Computed values

When iron monosilicide (FeSi) (space group Pm-3m, cubic) (pressure: 3 GPa) is calculated with PBEsol, the second-order elastic constant C44 is 115.8 GPa, the Poisson's ratio νH in the Hill approximation is 0.294, the longitudinal sound speed in the polycrystalline material is 8.067 km/s, the transverse sound velocity vt of the polycrystalline aggregate is 4.361 km/s and the ΘD (elastic) is 670.6 K. Measurements on FeSi (P213) at ambient pressure find a Debye temperature of 690 K (from elastic constants, ultrasonic elastic constants).

When ZnPbAs2 (space group R3m, rhombohedral) is calculated with PET-OMat-S (machine-learned potential), the V/N is 27.6 Å³ per atom.

We ran r2SCAN on Ta2Ti2GeSi (space group P4mm, tetragonal) and found that its formation energy per atom is -0.54 eV/atom.

We ran B3PW91 on palladium diphosphide (PdP2) (space group C2/c, monoclinic) (uniaxial strain ∥ [001]: -0.8%) and found that its theoretical smallest direct gap is 1.850 eV.

We ran r2SCAN on RbLaF4 (space group P4/mmm) (remark: doubtful) and found that its harmonic mean of the directional hole effective masses is 2.835 m0.

We ran r2SCAN+D3(BJ) on Mg6ZnAl (space group Pm-3, cubic) and found that its formation energy per atom is 0.02 eV/atom.

When AcZn2PN4 (space group I-42m, tetragonal) is calculated with PBEsol+SOC (remark: doubtful: it includes the strain energy of another functional's geometry), the formation energy per atom is -0.77 eV/atom.

When Ag2GeTeO6 (space group R3, rhombohedral) is calculated with PBEsol, the V/N is 12.8 Å³ per atom.